[PBE] trigonal trimagnesium diantimonide: density = 3.95 g/cm³, cohesive energy = 2.35 eV/atom; vs measured: density 4.088 g/cm³ (298 K)
[HSE06] MgAl2S4 (I-4): formation energy = -1.3 eV/atom
[r2SCAN] potassium niobium oxide (KNbO3) (No. 148): volume = 15 Å³/atom; vs measured: KNbO3 (P4mm): volume 12.98 Å³/atom (diffraction)
[r²SCAN+U] Mg5Mn2O8 (No. 71): largest atomic moment = 4.20 μB, magnetisation = 0.00 T, lead of parallel spins over the best other order = -8 meV per magnetic atom